DFT results

wurtzite ZnSe (P63mc)
functional: GW (G0W0@PBEsol)
calculated electronic band gap: 2.37 eV
experimental value: band gap 2.8 eV (wurtzite, 300 K, direct)

trigonal TaNbS2Te2 (P3m1, #156)
functional: rev-vdW-DF2
electronic DOS in a window of about ±0.2 eV centered on the Fermi energy: 1.070 states/eV per atom

rhombohedral Li2TiWF12 (R-3m, #166), under biaxial strain of +3% in the (0001) plane
functional: LDA
remark: doubtful
hole effective mass (harmonic mean over directions): 6.512 m₀

hexagonal HfZr5N6 (P-6m2, #187)
functional: rSCAN
electronic DOS in a window of about ±0.4 eV centered on the Fermi energy: 0.247 states/eV per atom

SnBiSbSe4, sheet
functional: PBEsol
remark: doubtful
electron affinity χ: 4.98 eV

tusionite (MnB2SnO6)
functional: PBE+U
largest local spin magnetic moment μ_spin: 4.660 Bohr magnetons

monoclinic AlCl3 (C2/m, #12), under biaxial strain of +1% in the (001) plane
functional: PBE+D3(BJ)
remark: without LO-TO splitting
highest optical phonon frequency at Γ: 436 cm⁻¹

monoclinic CoAsP (P2_1, #4), under biaxial strain of -2.4% in the (001) plane
functional: PBE
remark: doubtful
⟨σ∥⟩ (tension positive): -9.086 GPa

Fe2CoPdNi4 (Pmmm)
functional: SevenNet-0 (machine-learned potential)
remark: without LO-TO splitting
highest optical phonon frequency at Γ: 253 cm⁻¹

B2 AgZn
functional: MACE-MPA-0 (machine-learned potential)
bulk modulus K: 87 GPa

Ca3Al2N4 (C2/c), +1% uniaxial strain along [001]
functional: PBE
volume per atom: 13.6 Å^3/atom
experimental value: unstrained Ca3Al2N4 (C2/c): volume 13.42 Å³/atom (293 K, diffraction)

PdCuNiSn (F-43m)
functional: LDA
remark: doubtful: it includes the strain energy of another functional's geometry
heat of formation: -0.14 eV atom⁻¹

HfCo6Ge3Si3 (P-6m2), -0.75% uniaxial strain along [11-20]
functional: PBEsol
c: 7.642 Å
crystal density: 8.717 g/cm^3
mean nearest-neighbor separation: 2.392 Å
shortest Co–X distance (X in the first shell): 2.353 Å
maximum first-shell bond length around cobalt: 2.559 Å
mean transverse strain ε_trans: 0.166 %

orthorhombic Mn3Ni2AgP3 (Amm2, #38)
functional: MACE-MPA-0 (machine-learned potential)
bulk modulus K: 90 GPa

M'-type YTaO4
functional: PBEsol
unit-cell parameter a: 5.105 Å
lattice parameter b: 5.422 Å
c: 5.287 Å
crystal density: 7.630 g/cm^3
mean nearest-neighbor separation: 1.978 Å
β angle of the conventional unit cell: 96.73 °
experimental value: a = 5.295, b = 5.46, c = 5.108 Å (M' monoclinic, 300 K, P2/a setting, powder XRD, on the paper's own axes); YTaO4 (M' monoclinic, P2/c): density 7.55 g/cm³ (lightly doped phosphor)

orthorhombic Si2N2O (Imm2, #44)
functional: MACE-MPA-0 (machine-learned potential)
volume per atom: 12.5 Å^3/atom
experimental value: Si2N2O (Cmc21): volume 11.81 Å³/atom (diffraction)

BiAsSeTe2, two-dimensional structure
functional: r²SCAN
remark: doubtful
electron affinity χ: 4.48 eV

tetragonal Ba3HfZr2O9 (P4/mmm, #123)
functional: PBEsol
remark: doubtful
hole effective mass (harmonic mean over directions): 1.212 m₀

AuPb2Sn2 (Ccc2), -1% biaxial strain in the (001) plane
functional: r²SCAN
maximum first-shell bond length around gold: 3.010 Å
perpendicular strain ε⊥ along the (001) normal: 1.151 %

monoclinic Ge2ScSb3Te4Se4 (Cm, #8)
functional: PBEsol
calculated electronic band gap: 0.18 eV

orthorhombic Nb2O5 (Cmmm, #65)
functional: r²SCAN
remark: doubtful: it includes the strain energy of another functional's geometry
heat of formation: -2.92 eV atom⁻¹
experimental value: Nb2O5 (phase not stated): formation enthalpy -1905 kJ/mol (298 K)

Ti4In2CO (P-3m1), -1% biaxial strain in the (0001) plane
functional: LDA
electronic DOS in a window of about ±0.2 eV centered on the Fermi energy: 0.525 states/eV per atom

orthorhombic MgCdGa2Al2O8 (Imm2, #44), uniaxial [100] strain of -1%
functional: r²SCAN
unit-cell parameter a: 5.799 Å
lattice parameter b: 5.976 Å
c: 8.442 Å
crystal density: 5.200 g/cm^3
mean nearest-neighbor separation: 1.950 Å
shortest O–X distance (X in the first shell): 1.907 Å

LaCeH6 (R-3m)
functional: r²SCAN
net magnetization: 0.13 μ_B/atom

monoclinic Si5Ge2Sn3 (Cm, #8), under biaxial strain of +3% in the (001) plane, other dimensions fixed
functional: LDA
E_strained − E_unstrained: 20.64 meV/atom
⟨σ∥⟩ (tension positive): 4.432 GPa

PtNiGe (P3m1)
functional: PET-OMat-S (machine-learned potential)
heat of formation: -0.28 eV atom⁻¹

tetragonal HfZrN2 (P4/nmm, #129)
functional: PET-MAD-S 1.6 (machine-learned potential)
volume per atom: 11.9 Å^3/atom

hexagonal ScAuGe (P6_3mc, #186), under biaxial strain of +2% in the (11-20) plane
functional: PBEsol+SOC
remark: doubtful: the average over energy may be far from the value at the Fermi level itself, and can even change the other way
electronic DOS in a window of about ±0.2 eV centered on the Fermi energy: 0.352 states/eV per atom

tetragonal YSi2TaO8 (I-4m2, #119)
functional: SevenNet-l3i5 (machine-learned potential)
modulus of rigidity (Hill average): 89.61 GPa
VRH Young's modulus: 234.8 GPa
single-crystal elastic constant C11: 378.8 GPa
single-crystal elastic constant C12: 69.00 GPa
single-crystal elastic constant C13: 133.1 GPa
single-crystal elastic constant C33: 453.9 GPa

hexagonal ReB2
functional: r²SCAN
electronic DOS in a window of about ±0.2 eV centered on the Fermi energy: 0.196 states/eV per atom
melting temperature: 2552 K
experimental value: melting point 2670 K (roughly, by thermal analysis)

2H-Si, uniaxial [0001] strain of +1.6%
functional: GW (G0W0@LDA)
calculated direct gap Eg,dir: 1.757 eV
experimental value: unstrained Si (Fd-3m): smallest direct gap 3.5 eV (298 K, at zone centre)

tetragonal ZrTaCN (P4/mmm, #123)
functional: MACE-MPA-0 (machine-learned potential)
single-crystal elastic constant C44: 146.3 GPa
VRH Poisson's ratio: 0.274
polycrystalline longitudinal sound velocity: 7.177 km/s
polycrystalline transverse sound velocity: 4.004 km/s
Debye characteristic temperature from elastic data: 585.9 K